Simulation summary

CuAgIn2S4 (I-4)
functional: DFT (LDA)
E_form: -0.59 eV atom⁻¹

tetragonal TiNb5Fe4Pd2 (I4/mmm, No. 139)
functional: DFT (LDA)
remark: doubtful: it includes the strain energy of another functional's geometry
E_form: -0.25 eV atom⁻¹

trigonal Ta4Si2CN (P-3m1, No. 164)
functional: vdW-DF3-opt1
remark: doubtful: it includes the strain energy of another functional's geometry
E_form: -0.65 eV atom⁻¹

GeSi4 (C2/m)
functional: WC
remark: doubtful: it includes the strain energy of another functional's geometry
E_form: 0.01 eV atom⁻¹

monoclinic ordered HfTe2.5Se0.5 (Pm, No. 6)
functional: rVV10
E_form: -0.61 eV atom⁻¹

monoclinic CsNaCdO2 (C2/m, No. 12)
functional: MACE-MPA-0 (machine-learned potential)
E_form: -1.25 eV atom⁻¹

CdO (F-43m)
functional: DFT (r2SCAN)
E_form: -1.17 eV atom⁻¹
observed: CdO (monteponite, Fm-3m): formation enthalpy -61.5 kcal/mol (298 K)

monoclinic SrAg2GeS2Se2 (C2, No. 5)
functional: DFT (r2SCAN)
E_form: -0.85 eV atom⁻¹

ReRuRhGe (F-43m)
functional: DFT (r2SCAN)
E_form: 0.36 eV atom⁻¹

PbFCl-type GdOCl
functional: hybrid DFT (HSE06)
E_form: -2.47 eV atom⁻¹
observed: formation enthalpy -981.5 kJ/mol (solution calorimetry in 1.000 N HCl)

trigonal In2GaAsSb2 (P3m1, No. 156)
functional: mBEEF
E_form: -0.23 eV atom⁻¹

orthorhombic TaW3Mo2 (Cmm2, No. 35)
functional: DFT (r2SCAN)
E_form: -0.05 eV atom⁻¹

hexagonal Pt3InSb (P-6m2, No. 187)
functional: MACE-MPA-0 (machine-learned potential)
E_form: -0.32 eV atom⁻¹

monoclinic MnNi2 (C2/m, No. 12)
functional: SevenNet-0 (machine-learned potential)
remark: not the ground state
E_form: -0.07 eV atom⁻¹

2H-WSe2
functional: r2SCAN+D3(BJ)-ATM
E_form: -0.62 eV atom⁻¹
observed: formation enthalpy -185.3 kJ/mol (298 K)

trigonal Hf2WSe4Te2 (P3m1, No. 156)
functional: optB88-vdW
remark: doubtful: it includes the strain energy of another functional's geometry
E_form: -0.81 eV atom⁻¹